hexagonal lanthanum oxide, -2% uniaxial strain along [0001] by SevenNet-l3i5+D3(BJ) (machine-learned potential) => volume per atom 16.0 A^3/atom [experimental value: unstrained La2O3 (Ia-3): volume = 18.62 Å³/atom (diffraction)]
monoclinic PbSi5Ge4C2 (space group #8), +0.5% biaxial strain in the (001) plane by DFT-PBEsol => volume per atom 18.7 A^3/atom
monoclinic Al2Ga4P5Sb (space group #8) by DFT-PBEsol => lattice parameter a 20.43 angstrom, b 3.931 angstrom, lattice parameter c 6.808 angstrom, ρ 3.924 g/cc, ⟨dNN⟩ 2.374 angstrom, β angle of the conventional unit cell 109.4 deg
tetragonal Ti4LaCa2LiO12 (space group #139), at 4 GPa by DFT (LDA) => change in cell volume -1.869 %
hexagonal tungsten disulfide (space group #194), +1.2% biaxial strain in the (0001) plane by PBE+D3(BJ) => volume per atom 17.8 A^3/atom [experimental value: unstrained WS2 (P63/mmc): volume = 17.68 Å³/atom (diffraction)]
monoclinic PtHfS4 (space group #10) by PBE+D3(BJ) (remark: without LO-TO splitting) => highest Γ-point phonon frequency 347 cm^-1
trigonal chromium antimony trisulfide (space group #156) by rev-vdW-DF2 => ρ 3.979 g/cc, ⟨dNN⟩ 2.414 angstrom, lattice parameter a 3.782 angstrom, lattice parameter c 9.095 angstrom, ⟨dNN⟩ (Cr site, 4-fold coordination) 2.289 angstrom
trigonal ordered HgS0.5Se0.5 (space group #156) by Stillinger-Weber (force field) => compression modulus 59 GPa
fluorite-type CoSi2 (space group Fm-3m), at 10 GPa by DFT-PBE => N(E) within ~0.2 eV of EF 0.333 states/eV per atom, mean Fermi velocity ⟨vF⟩ 7.589 10⁵ m/s
trigonal Y2Ge2O5 (space group #164) by DFT (LDA) => volume per atom 14.1 A^3/atom
beta-H2CoO2, -1% biaxial strain in the (0001) plane by LDA+U => total magnetic moment per atom 0.60 μB per atom
Ti2Mo2CN (space group I-4m2), at 12 GPa by DFT-PBE => computed Eg 0.00 eV
chalcopyrite CuGaTe2 (space group I-42d), +1.6% biaxial strain in the (001) plane by r²SCAN+D3(BJ)-ATM => elastic strain energy 3.063 meV atom⁻¹, average in-plane stress (tensile positive) 1.141 GPa
orthorhombic manganese tungstate (space group #65), spins alternating (010) planes by DFT-PBEsol => total magnetic moment per atom 0.00 μB per atom
3R-MoSSe (space group #160) by GFN1-xTB (tight binding) (remark: doubtful: it relaxed to a cell whose proportions differ from the given one's by over 8%) => computed lowest direct bandgap 1.320 eV
orthorhombic PtIr (space group #65) by MACE-MPA-0 (machine-learned potential) => volume per atom 15.4 A^3/atom